DFT results

Within hybrid DFT (HSE06), ordered Hg$_{0.75}$Cd$_{0.25}$Te (#215) is found to have a calculated minimum direct band gap of 0.33 eV.

CsPbI$_3$ (#63) was studied in r²SCAN+rVV10, where its conduction-band effective mass equals 0.38 m₀.

Within DFT (r2SCAN), fluorite-type RhH$_2$ is found to have a ρ of 8.60 g/cc, an energy relative to the most stable decomposition products of 22 meV per atom, a cohesive energy E$_c$ of 3.37 eV/atom and a density of states at the Fermi level of 0.24 per eV per atom.

Pt$_2$Si (#139) was studied in DFT (r2SCAN), where its volume per atom equals 15 Å³ per atom. As measured, it has a volume of 15.49 Å³/atom (diffraction).

Within r²SCAN, harmonic, SrNiH$_3$ (#221) is found to have a DFT (r2SCAN) frequency of the lowest-lying period-doubling lattice mode (imaginary taken as negative) of -114 1/cm, a highest Γ-point phonon frequency without LO-TO splitting (r2SCAN) of 1056 1/cm, a maximum phonon frequency (r2SCAN) of 1062 1/cm and a lowest Γ-point optical phonon frequency (r2SCAN, negative if imaginary) of 157 1/cm.

Li$_2$SnF$_6$ (#162) was studied in DFT (r2SCAN), where its ρ equals 4.28 g/cc, its energy relative to the most stable decomposition products equals -69 meV per atom and its cohesive energy E$_c$ equals 4.29 eV/atom.

Pt$_4$Si (#129) was studied in DFT (r2SCAN), where its degree of current spin polarization (negative when minority-spin dominated) equals 0.0 %, its smallest principal plasma frequency equals 4.35 eV, its ω$_p$ (maximum over directions) equals 5.81 eV, its ρ$_{0λ}$ equals 11.4 10⁻¹⁶ Ω m², its product of bulk resistivity and mean free path along the most favourable axis equals 9.7 10⁻¹⁶ Ω m² and its ρλ along the worst axis equals 17.7 10⁻¹⁶ Ω m².

Within DFT (PBE), Nb$_4$FeSi (#124) is found to have a degree of current spin polarization (negative when minority-spin dominated) of 0.0 %.

Within r²SCAN, from the Fermi surface, CaPtSi (P213) is found to have an average plasma frequency of 2.85 eV.

Cs$_2$LiScI$_6$ (#225) was studied in r²SCAN+rVV10, where its volume per atom equals 39 Å³ per atom.

Within DFT (r2SCAN), inverse perovskite Lu$_3$InN is found to have a volume per atom of 20 Å³ per atom. Experiment gives it a volume of 20.39 Å³/atom (diffraction).

KMgAs (#129) was studied in QSGW with the vertex, where its vertex-corrected QSGW band gap equals 2.47 eV and its minimum direct band gap from QSGW with vertex corrections equals 2.51 eV.

Cs$_2$KYI$_6$ (#225) was studied in r²SCAN+rVV10, where its net spin moment equals 0.0 μB/atom.

fluorite-type NbH2 (Fm-3m) was studied in DFT (r2SCAN), where its E$_{form}$ equals -0.3 eV/atom.

Within r²SCAN+D4, averaged at 300 K, alpha-TiNBr is found to have an avg. m$_h$* of 0.40 m₀.

Within DFT (r2SCAN), Mg$_2$Zn$_3$SeS$_4$ (#119) is found to have a net spin moment of 0.0 μB/atom.